Simulation summary

cuprite (Cu2O) by PBEsol -> cell volume per atom 12.5 Å^3/atom; vs observed: volume = 12.96 Å³/atom (diffraction)
hexagonal tin oxide SnO2 [P6222] by SevenNet-l3i5+D3(BJ) (machine-learned potential) -> cell volume per atom 23.2 Å^3/atom; vs observed: SnO2 (P42/mnm): volume = 11.92 Å³/atom (diffraction)
monoclinic W-Mo compound WMo5 [C2/m], biaxially strained by +3% in the (100) plane by EAM (force field) -> cell volume per atom 16.3 Å^3/atom
monoclinic W4S5Se3 [Pm], biaxially strained by +2% in the (001) plane by GFN1-xTB (tight binding) (remark: doubtful: it relaxed to a cell whose proportions differ from the given one's by over 8%) -> cell volume per atom 18.3 Å^3/atom
hexagonal tungsten molybdenum selenide WMoSe4 [P-6m2], biaxially strained by +2.4% in the (0001) plane by PET-MAD-S 1.6+D3(BJ) (machine-learned potential) -> cell volume per atom 21.6 Å^3/atom
Si2N2O [Cmc21], -2% uniaxial strain along [100] by PBE -> cell volume per atom 12.0 Å^3/atom; vs observed: unstrained Si2N2O (Cmc21): volume = 11.70 Å³/atom (diffraction)
orthorhombic magnesium zinc oxide MgZn3O4 [Amm2] by PBEsol -> cell volume per atom 12.4 Å^3/atom
monoclinic copper cadmium gallium selenide CuCd2GaSe4 [Cm] by MACE-MPA-0 (machine-learned potential) -> cell volume per atom 26.4 Å^3/atom
cubic Fe-Pt-Ni compound FePtNi6 [Fm-3m], biaxially strained by -1% in the (111) plane by EAM (force field) -> cell volume per atom 10.9 Å^3/atom
monoclinic Co3RuGe2Si2 [Cm], biaxially strained by -2% in the (001) plane by PBE -> cell volume per atom 13.0 Å^3/atom
monoclinic Ge4HfSnO8 [P2/m] by MACE-MPA-0 (machine-learned potential) (remark: doubtful: it relaxed to a cell whose proportions differ from the given one's by over 8%) -> cell volume per atom 15.6 Å^3/atom
orthorhombic Fe6BC [Pmc21] by PBE -> cell volume per atom 9.6 Å^3/atom
orthorhombic Mg4S2SeTe [Cmmm] by PBE -> cell volume per atom 21.4 Å^3/atom
A15 AlV3 by CHGNet 0.3.0 (machine-learned potential) -> cell volume per atom 13.9 Å^3/atom
TaNbCo6 [P-6m2] by PBEsol -> cell volume per atom 11.6 Å^3/atom
rhombohedral HfTiCN [R3m] by r2SCAN -> cell volume per atom 11.0 Å^3/atom